DFT results

Ag4Cu3 [I4/mmm], (101) surface, 8.4 Å film by DFT-r2SCAN -> mean distance to the nearest neighbour 2.598 Å, distance between the film's outermost nuclei 7.404 Å, shortest distance between two atoms 2.426 Å
ordered GaTe0.5Se0.5 [P3m1], nanosheet, 1L by PBEsol+D3(BJ) -> cleavage energy 0.50 J/m2
copper aluminum oxide (CuAl2O4) [I4_1/amd], point defect Zn_Cu, 1/4 substitution by rev-vdW-DF2 (remark: doubtful: it includes the strain energy of another functional's geometry) -> substitution energy -2.56 eV
palladium selenide (Pd3Se8) [R-3], point defect Cu_Pd, 1/9 substitution by DFT-PBEsol (remark: doubtful: this method may have relaxed the cell to another structure than the given one) -> density of states within about 0.4 eV of the Fermi level 0.501 states/eV per atom
Pd2AgZn intermetallic [Fm-3m], point defect Ag_Pd×, 32-atom cell, μi = μi(pure element) by PET-OMAD-S (machine-learned potential) -> formation energy 0.53 eV
A-site-ordered perovskite YMn3Al4O12 by LDA+U (remark: not the ground state) -> largest spin moment on one atom 3.885 μB
NaPS3 [P2_1/m], point defect As_S (site 3 of 5), 1/24 substitution by DFT-PBEsol (remark: doubtful) -> theoretical widest gap near the Fermi level 0.617 eV
ScAgTe2 [R3m], neutral Ag-on-Te antisite (4-fold site), 28-atom cell by DFT-PBEsol -> theoretical widest gap near the Fermi level 0.564 eV, theoretical gap between filled and empty levels 0.000 eV
(311) L12 TaCo3 surface, 5.4 Å thick film by DFT-PBEsol -> surface energy 3.45 J/m2
LiCa2NTe [P4/mmm], point defect Pb_Li, 1/6 substitution by AM05 (remark: doubtful: it includes the strain energy of another functional's geometry) -> substitution energy 2.63 eV
Ti3W3Al2C4 [P3m1] by DFT (LDA) -> density of states within about 0.4 eV of the Fermi level 0.460 states/eV per atom
LiPVO4F [P-1] by DFT-r2SCAN -> theoretical widest gap near the Fermi level 1.786 eV
scandium iron cobalt antimonide (ScFeCo2Sb2) [Pmn2_1], (010) facet, 8.2 Å thick film by DFT (LDA) -> density of states within about 0.2 eV of the Fermi level 0.768 states/eV per atom, spin polarisation near the Fermi level 4.46 %, largest spin moment on one atom 2.473 μB
Zr6Si2O15F [P1], intermediate pair by DFT-PBEsol (remark: doubtful) -> net spin moment of the cell 0.222 μB, largest spin moment on one atom 0.232 μB
Ti5Ru4Cu [P4/m] by DFT-r2SCAN -> formation energy -0.67 eV/atom
Ga2Al2N3P [R3m] by DFT-PBEsol -> volume 12.8 Å³/atom
MgCd5S6 [P3m1], Te substituting for S (site 2 of 6), 1 in 18 by DD-PBE0 -> theoretical widest gap near the Fermi level 2.380 eV, theoretical gap between filled and empty levels 2.380 eV
wolframite-type NiMoO4 [P2/c], Bi substituting for Mo, 1 in 8 by DFT-HSE06 (remark: not the ground state) -> theoretical widest gap near the Fermi level 1.964 eV, theoretical gap between filled and empty levels 0.000 eV, net spin moment of the cell 15 μB, largest spin moment on one atom 1.726 μB [lab value: undoped NiMoO4 (P2/c): band gap = 1.7 eV (polycrystal, 295 K, optical reflectance edge)]
Sc9ZrAl2 intermetallic [P4/mmm], point defect Ge_Al, 1/4 substitution by DFT-r2SCAN -> density of states within about 0.4 eV of the Fermi level 1.279 states/eV per atom
α-PbO2, point defect Bi_Pb, 1/8 substitution by DFT-r2SCAN -> lattice constant a 5.053 Å, lattice constant b 5.984 Å, lattice constant c 5.510 Å, mean distance from the doped site to its 6 nearest neighbours 2.144 Å, change in volume per atom 1.253 %
ZrTiZn4 [F-43m], In substituting for Zn, 1 in 16 by DFT-HSE06 -> substitution energy 0.32 eV
AgTeCl3F3 [Fmm2] by DFT-r2SCAN -> density 3.265 g/cm³, mean distance to the nearest neighbour 2.204 Å, lattice constant a 8.592 Å, lattice constant b 10.07 Å, lattice constant c 9.379 Å, mean distance from Cl to its nearest neighbour 2.456 Å
copper iridium sulfide (CuIrS2), (11-20)-oriented slab, roughly 14 angstroms thick, using the ordered phase's crystallographic axes, outermost iridium atoms replaced by titanium by DFT-HSE06 -> theoretical band gap 0.00 eV
tin oxide (Sn3O4) [P2_1/c], point defect As_O (site 1 of 2), 1/16 substitution by SevenNet-0+D3(BJ) (machine-learned potential) -> substitution energy 4.30 eV